{"compound": "NaCl-type hafnium carbide", "observed": "C44 = 180 GPa (B1 NaCl, 298 K)", "method": "vdW-DF-cx", "C33 [GPa]": 549, "C44 [GPa]": 171, "C66 [GPa]": 171}
{"compound": "spinel tin nitride", "method": "revPBE", "C33 [GPa]": 231, "C44 [GPa]": 121, "C66 [GPa]": 121}
{"compound": "hP12-tungsten diboride", "space_group": "P63/mmc", "method": "MS2", "C33 [GPa]": 677, "C44 [GPa]": 234, "C66 [GPa]": 240}
{"compound": "wurtzite GaN", "space_group": "P63mc", "observed": "C33 = 398 GPa (wurtzite, single crystal, bulk), C44 = 105 GPa (single crystal, 300 K), C66 = 123 GPa (give or take 10)", "method": "revTPSS", "C33 [GPa]": 360, "C44 [GPa]": 83.8, "C66 [GPa]": 99.3}
{"compound": "portlandite (calcium hydroxide)", "observed": "C33 = 35.4 GPa (single crystal, Brillouin scattering), C44 = 12 GPa (portlandite, single crystal, Brillouin spectroscopy), C66 = 31.55 GPa (portlandite)", "method": "vdW-DF2", "C33 [GPa]": 36.8, "C44 [GPa]": 10.9, "C66 [GPa]": 34.7}
{"compound": "half-Heusler titanium nickel tin", "method": "revPBE", "C33 [GPa]": 210, "C44 [GPa]": 63.6, "C66 [GPa]": 63.6}
{"compound": "LaRu4P12", "space_group": "Im-3", "method": "r2SCAN+rVV10", "C33 [GPa]": 322, "C44 [GPa]": 114, "C66 [GPa]": 114}
{"compound": "rutile manganese(II) fluoride", "observed": "C33 = 169.1 GPa (single crystal, 200 K, ultrasonic velocity), C44 = 30.9 GPa (rutile, single crystal, resonance frequency), C66 = 69.7 GPa (295 K, average of earlier room-temperature measurements)", "method": "rVV10", "C33 [GPa]": 156, "C44 [GPa]": 24.8, "C66 [GPa]": 65.5}
{"compound": "CoF2", "space_group": "P42/mnm", "method": "optB86b-vdW", "C33 [GPa]": 191, "C44 [GPa]": 33.3, "C66 [GPa]": 85.1}
{"compound": "calcium fluoride phosphate", "space_group": "P63/m", "observed": "C33 = 185.7 GPa (ultrasonic), C44 = 44.3 GPa (fluorapatite, 298 K), C66 = 49.5 GPa (fluorapatite, sonic velocity)", "method": "PBE", "C33 [GPa]": 165, "C44 [GPa]": 30.9, "C66 [GPa]": 44.8}
{"compound": "tetragonal CsPb2Br5", "space_group": "I4/mcm", "method": "vdW-DF3-opt2", "C33 [GPa]": 20.9, "C44 [GPa]": 11.2, "C66 [GPa]": 18.0}
{"compound": "rock salt vanadium nitride", "observed": "VN (Fm-3m): C44 = 133 GPa (film, line-focus acoustic microscopy)", "method": "optB88-vdW", "C33 [GPa]": 620, "C44 [GPa]": 124, "C66 [GPa]": 124}
{"compound": "β-magnesium silicide", "observed": "C44 = 46.4 GPa (300 K)", "method": "optB86b-vdW", "C33 [GPa]": 117, "C44 [GPa]": 46.1, "C66 [GPa]": 46.1}
{"compound": "tiemannite (mercury selenide)", "observed": "C44 = 23.07 GPa (0 K, 10 MHz ultrasonic pulse-echo)", "method": "r2SCAN+rVV10", "C33 [GPa]": 61.8, "C44 [GPa]": 19.9, "C66 [GPa]": 19.9}
{"compound": "rock-salt TaC", "space_group": "Fm-3m", "observed": "C44 = 153 GPa (B1, single crystal, ultrasonics)", "method": "vdW-DF-cx", "C33 [GPa]": 776, "C44 [GPa]": 179, "C66 [GPa]": 179}
{"compound": "rock salt zirconium carbide", "observed": "C44 = 159.3 GPa (cubic, single crystal, 298 K)", "method": "revTPSS", "C33 [GPa]": 492, "C44 [GPa]": 153, "C66 [GPa]": 153}
{"compound": "B2 AgMg", "space_group": "Pm-3m", "observed": "C44 = 47.5 GPa (at 300 K, by ultrasonic pulse-echo, on a single crystal)", "method": "rev-vdW-DF2", "C33 [GPa]": 85.5, "C44 [GPa]": 49.5, "C66 [GPa]": 49.5}
{"compound": "goslarite (ZnSO4·7H2O)", "method": "AM05", "C33 [GPa]": 34.8, "C44 [GPa]": 11.8, "C66 [GPa]": 18.3}
{"compound": "alpha-strontium phosphate", "space_group": "R-3m", "method": "r2SCAN", "C33 [GPa]": 201, "C44 [GPa]": 47.2, "C66 [GPa]": 46.5}
{"compound": "YCrO4", "space_group": "I41/amd", "method": "r2SCAN+U", "C33 [GPa]": 319, "C44 [GPa]": 51.1, "C66 [GPa]": 16.6}
{"compound": "iron aluminate spinel", "observed": "C44 = 133.5 GPa (single crystal, MHz ultrasonics)", "method": "r2SCAN+D4", "C33 [GPa]": 280, "C44 [GPa]": 116, "C66 [GPa]": 116}
{"compound": "L12 trinickel aluminide", "observed": "C44 = 125.8 GPa (cubic, single crystal)", "method": "vdW-DF2", "C33 [GPa]": 203, "C44 [GPa]": 98.0, "C66 [GPa]": 98.0}
{"compound": "gallium antimonide-I", "observed": "C44 = 43.22 GPa (cubic)", "method": "r2SCAN0", "C33 [GPa]": 95.7, "C44 [GPa]": 49.7, "C66 [GPa]": 49.7}
{"compound": "NaCl-type ytterbium monoselenide", "method": "PBE+D3", "C33 [GPa]": 159, "C44 [GPa]": 29.6, "C66 [GPa]": 29.6}
{"compound": "B3 aluminum arsenide", "observed": "C44 = 59.4 GPa (cubic, 298 K)", "method": "LDA", "C33 [GPa]": 112, "C44 [GPa]": 53.8, "C66 [GPa]": 53.8}
{"compound": "3R-silver gallium oxide", "method": "HSE06", "C33 [GPa]": 443, "C44 [GPa]": 14.3, "C66 [GPa]": 80.2}
{"compound": "rutile titanium dioxide", "observed": "C33 = 483.95 GPa (rutile, single crystal, 298 K), C44 = 125 GPa (rutile, single crystal, 293 K), C66 = 194 GPa (rutile, single crystal, 293 K)", "method": "PBE", "C33 [GPa]": 474, "C44 [GPa]": 115, "C66 [GPa]": 212}
{"compound": "Ti2GeC MAX phase", "space_group": "P63/mmc", "method": "rev-vdW-DF2", "C33 [GPa]": 299, "C44 [GPa]": 122, "C66 [GPa]": 107}
{"compound": "barium magnesium fluoride", "space_group": "Cmc21", "method": "rVV10", "C33 [GPa]": 97.1, "C44 [GPa]": 23.5, "C66 [GPa]": 31.1}
{"compound": "AlB2-type tantalum diboride", "method": "PBE", "C33 [GPa]": 441, "C44 [GPa]": 208, "C66 [GPa]": 227}
{"compound": "rock salt terbium nitride", "method": "rev-vdW-DF2", "C33 [GPa]": 355, "C44 [GPa]": 119, "C66 [GPa]": 119}
{"compound": "gray As", "space_group": "R-3m", "observed": "C33 = 59.1 GPa (α-As), C44 = 22.5 GPa (single crystal, ultrasonic pulse echo), C66 = 50 GPa (single crystal, ultrasonic pulse echo)", "method": "LAK", "remark": "it relaxed far from the starting structure", "C33 [GPa]": 11.6, "C44 [GPa]": 1.5, "C66 [GPa]": 41.9}